| Formula | Symmetry | Case | measured | Theory | Remark | Result |
|---|---|---|---|---|---|---|
| AsNbPTa | Imm2, no. 44 | - | - | PET-OMat-S (machine-learned potential) | - | V/N 16.9 A^3/atom |
| Au3IrPd2 | C2/m, no. 12 | biaxially strained by -2.4% in the (100) plane | - | DFT-PBEsol | - | longest center-to-vertex distance in the Au coordination polyhedron 2.937 Å; (100) out-of-plane strain 3.422 % |
| AlGaSb2 | R3m, no. 160 | - | - | DFT-PBEsol | - | V/N 29.0 A^3/atom |
| HfS4Ti | Pc, no. 7 | - | - | AM05+U | doubtful | CBM effective mass 2.54 m₀ |
| Cl3PY2 | P4/mmm, no. 123 | biaxially strained by -0.75% in the (100) plane | - | MACE-MPA-0 (machine-learned potential) | - | strain energy 1.421 meV per atom; direction-averaged in-plane stress σip (positive for tension) -1.128 GPa |
| NbS8TaW2 | P1, no. 1 | biaxially strained by -3% in the (100) plane | - | r²SCAN+D3(BJ) | - | longest center-to-vertex distance in the Ta coordination polyhedron 2.438 Å; (100) out-of-plane strain 0.741 % |
| W3MoTe8 | Pmm2 | +1.5% biaxial strain in the (010) plane | - | rev-vdW-DF2 | doubtful | CBM effective mass 1.11 m₀ |
| Fe3Si (triiron silicide) | Pm-3n, no. 223 | - | Fe3Si (Fm-3m): volume = 11.34 Å³/atom (diffraction) | DFT-PBE | - | V/N 11.4 A^3/atom |
| BiTeCl (bismuth tellurochloride) | P63mc, no. 186 | biaxially strained by -1% in the (0001) plane | - | PBE+D3(BJ) | - | min. optical phonon freq. at Γ (imag. as negative) 21.83 cm-1 |
| AsGe2V | - | two-dimensional (2D) nanosheet, in-plane εxx = εyy = -1% | - | r²SCAN+rVV10 | - | E_vac − EF 4.62 eV |
| ZrOSe | I-4m2 | on the lattice of ZrOS | - | DFT-PBEsol | - | electronic density of states near the Fermi level (within about 0.2 eV) 0.080 states/eV per atom |
| Al2O6ScY | P-3m1, no. 164 | - | - | DFT-PBE | - | CBM effective mass 0.42 m₀ |
| Cs2TlFeF6 | Fm-3m | +3.38% shear strain between [110] and [001] | - | DFT (LDA) | - | average distance from each atom to its closest neighbor 2.228 Å; shortest Fe–X distance (X in the first shell) 1.923 Å; longest center-to-vertex distance in the Fe coordination polyhedron 1.923 Å |
| BN (boron nitride) | - | two-dimensional (2D) nanosheet | - | rSCAN | - | conduction band minimum below the vacuum level 0.88 eV |
| SrPtSb | P-6m2 | - | - | DFT-PBEsol | - | min. optical phonon freq. at Γ (imag. as negative) 74.71 cm-1 |
| CFeRe2Sn | P4/mmm, no. 123 | - | - | MACE-MPA-0 (machine-learned potential) | not the ground state | V/N 13.0 A^3/atom |